Computed values

At the r2SCAN+rVV10 level, La₂CuAuSe₄ [No. 18] shows a volumetric mass density of 7.32 g/cm3, a decomposition energy (negative if stable) of 39 meV atom⁻¹ and a cohesive energy of 4.91 eV/atom.
According to DFT-r2SCAN, V11Ir2Si3 [Pmm2] has a total magnetic moment per atom of 0.00 μ_B/atom.
At the DFT-r2SCAN level, MgUHf2N4 [I4/mmm] shows a volumetric mass density of 11.54 g/cm3, a cohesive energy of 6.47 eV/atom and a density of states at the Fermi level of 0.292 per eV per atom.
At the DFT-HSE06 level, Hg₂As₃Cl [No. 15] shows a calculated minimum direct band gap of 1.91 eV.
At the DFT-r2SCAN level, La3Mg4Cd4 [R-3m] shows a heat of formation of -0.25 eV/atom.
At the DFT-r2SCAN level, GdRh₂Si₂ [No. 139] shows a volumetric mass density of 8.47 g/cm3, a decomposition energy (negative if stable) of -101 meV atom⁻¹, a cohesive energy of 6.02 eV/atom and a density of states at the Fermi level of 0.25 per eV per atom.
According to DFT-PBE, Cs₂Au₂Se₃ [No. 15] has a V/N of 37.4 Å^3/atom. In experiments on Cs2Au2Se3 (C2/c), the volume is 33.66 Å³/atom (diffraction).
At the DFT-HSE06 level, ZrIBr [No. 62] shows a calculated minimum direct band gap of 0.93 eV.
According to DFT-r2SCAN, CrNiP [No. 62] has a max. atomic moment of 2.83 μ_B, a μ0M of 0.99 T, an absolute value of the spin polarization at EF of 75 % and a FM stabilisation energy against the most favourable competing order of 69 meV per magnetic atom. In experiments on it, the saturation moment per atom is 0.272 μB (polycrystal, 4.2 K, SQUID magnetometry).
According to DFT-r2SCAN, TiCuGe [No. 186] has a heat of formation of -0.42 eV/atom.
According to DFT-r2SCAN, RuO(PO₄) [No. 85] has a total magnetic moment per atom of 0.00 μ_B/atom.
According to DFT-r2SCAN, TiFeNi₂ [No. 194] has a heat of formation of -0.26 eV/atom.
According to DFT-HSE06, NaTl₃W₂O₈ [No. 164] has a calculated minimum direct band gap of 4.83 eV.
At the r2SCAN+U level, V₂MoO₆ [No. 14] shows a V/N of 10.4 Å^3/atom.
At the r2SCAN+rVV10 level, Hg₂Cd₅S₆Cl₂ [No. 44] shows a heat of formation of -0.70 eV/atom.
According to DFT-r2SCAN, LiBe₂AlO₄ [No. 164] has a calculated Eg of 7.99 eV.
According to DFT-HSE06, SrIn₂P₂ [No. 194] has a heat of formation of -0.72 eV/atom.
At the r2SCAN+rVV10 level, IrSeBr [No. 148] shows a volumetric mass density of 8.92 g/cm3, a decomposition energy (negative if stable) of 45 meV atom⁻¹ and a cohesive energy of 4.26 eV/atom.
At the r2SCAN+U level, Li₂MnSiO₄ [No. 7] shows an energy of the FM state above the lowest magnetic order (collinear or noncollinear) of 4 meV per magnetic atom.
At the r2SCAN+rVV10 level, Ag3FeCl6 [P21/c] shows a heat of formation of -0.85 eV/atom.
According to r2SCAN+U, K₂MgCrF₆ [No. 123] has a V/N of 13.6 Å^3/atom.
At the r2SCAN+U level, Ba₂LuWO₆ [No. 139] shows a calculated minimum direct band gap of 0.99 eV.
According to r2SCAN+D4, P₂H₃Br₃ [No. 2] has a V/N of 21.4 Å^3/atom.
According to DFT-r2SCAN, VNiH₃ [No. 63] has a heat of formation of -0.12 eV/atom.
According to DFT-r2SCAN, GdZn [Pm-3m] has a shear modulus μ of 32.3 GPa and a Young's modulus of 82 GPa.
At the r2SCAN+rVV10 level, RbOH·3H₂O [No. 1] shows a total magnetic moment per atom of 0.00 μ_B/atom.
At the r2SCAN+U level, MnSeO₃ [No. 12] shows a total magnetic moment per atom of 0.00 μ_B/atom.
At the DFT-r2SCAN level, NiZn2 [P4/mmm] shows a total magnetic moment per atom of 0.00 μ_B/atom.
According to DFT-r2SCAN, NaScSbBr [No. 123] (treated as non-magnetic) has a heat of formation of -1.43 eV/atom.
According to r2SCAN+rVV10, stibioclaudetite (SbAsO₃) [No. 14] has a V/N of 15.9 Å^3/atom. In experiments on it, the volume is 16.22 Å³/atom (diffraction).
At the r2SCAN+rVV10 level, ReCl₄ [No. 65] shows a calculated Eg of 1.14 eV.
According to DFT-r2SCAN, Y₂Co₁₅Ni₂ [No. 12] has a heat of formation of -0.07 eV/atom.